Simulation summary

compound	space group	system	method	remark	result	lab value
Cl6K2NaY	R-3, rhombohedral	+3% biaxial strain parallel to (0001), zero out-of-plane strain	HSE06	-	calculated electronic band gap 6.55 eV	-
C2H5NO2	P1	at 4 GPa	PET-MAD-S 1.6+D3(BJ) (machine-learned potential)	-	enthalpy difference with respect to the P31 structure 2.02 meV atom⁻¹	-
RuSiZr	Pnma, orthorhombic	-2.4% strain applied along the [001] axis	PBEsol	-	atomic volume 15.8 Å3/atom	unstrained RuSiZr (P-62m): volume = 15.78 Å³/atom (diffraction)
MnCdS2	P-4m2	on the lattice of MnCoS2	rMGGAC	-	electronic DOS in a window of about ±0.2 eV centered on the Fermi energy 0.090 states/eV per atom; spin polarization near the Fermi level -39.79 %; largest single-site spin moment (m_max) 4.159 μ_B	-
As3GaIn5Sb3	Pmm2, orthorhombic	+0.75% biaxial strain parallel to (100)	r2SCAN	-	cell parameter a 4.402 Å; cell parameter along the b axis 4.471 Å; unit-cell parameter c 18.95 Å; density 5.495 g/cm³; mean nearest-neighbour (NN) spacing 2.692 Å; d_min(As–first shell) 2.567 Å	-
δ′-NNb	P63/mmc, hexagonal	sheared by +3.38% between the [0001] and [1-100] axes	optB88-vdW	-	calculated electronic band gap 0.00 eV	unstrained NNb (Fm-3m): band gap = 0 eV (a metal, no gap)
hexagonal Ge2Sb2Te5	P-3m1, trigonal	-	rev-vdW-DF2	-	atomic volume 30.4 Å3/atom	-
CaSr4Zn	P4/mmm, tetragonal	-	WC	-	electronic DOS in a window of about ±0.2 eV centered on the Fermi energy 1.183 states/eV per atom	-
Na2LaYSe4	P2/m	-	PBEsol	-	density 4.648 g/cm³; mean nearest-neighbour (NN) spacing 2.919 Å; cell parameter a 7.285 Å; cell parameter along the b axis 4.207 Å; unit-cell parameter c 7.290 Å; conventional unit-cell parameter β 109.5 degrees	-
F5FeRb2	P4/mmm, tetragonal	-	TASK	-	largest single-site spin moment (m_max) 4.340 μ_B	F5FeRb2 (Pnma): ordered moment = 3.4 μB (for Fe, extrapolated to low temperature, non-collinear, neutron diffraction)
Eu2GeSnZn2	P-6m2, hexagonal	-	HSE06	doubtful: it relaxed to a cell whose proportions differ from the given one's by over 8%	bulk modulus K 43 GPa	-
Cu4Sb4Sr	I4/m, tetragonal	-	HSE06	-	calculated electronic band gap 0.00 eV	-
Na6O7Si2	P2/c, monoclinic	+2% biaxial strain parallel to (001)	GW (G₀W₀@r²SCAN)	-	calculated electronic band gap 6.08 eV	-
Au4Ca3Sc	P4/mmm, tetragonal	-	vdW-DF-cx	doubtful: it includes the strain energy of another functional's geometry	E_f -0.75 eV per atom	-
Ga2O6SbSc	R3, rhombohedral	-	r2SCAN	-	density 5.910 g/cm³; mean nearest-neighbour (NN) spacing 1.977 Å; cell parameter a 5.349 Å; unit-cell parameter c 27.36 Å; mean Ga-site bond distance (CN = 6) 2.021 Å	-
Sc2GeO4	Fd-3m	at 12 GPa	PBEsol	-	calculated electronic band gap 1.49 eV	-